## orthorhombic PdSeS (No. 19)
DFT-HSE06 results
calculated lowest direct bandgap: 1.30 eV
lab value: PdSeS (alloy, Pbca): band gap 0.65 eV

## tetragonal LiHgPS4 (No. 82)
r2SCAN+rVV10 results
mass per unit volume: 4.10 g/cm3
energy above the convex hull of competing phases: 14 meV per atom
E_coh: 3.17 eV atom⁻¹

## tetragonal Cu4Zn (No. 87)
DFT-r2SCAN results
V/N: 12 A^3/atom

## tetragonal Pd4Zn2As (No. 123), (0 0 1) surface
DFT-r2SCAN results
electron work function: 5.1 eV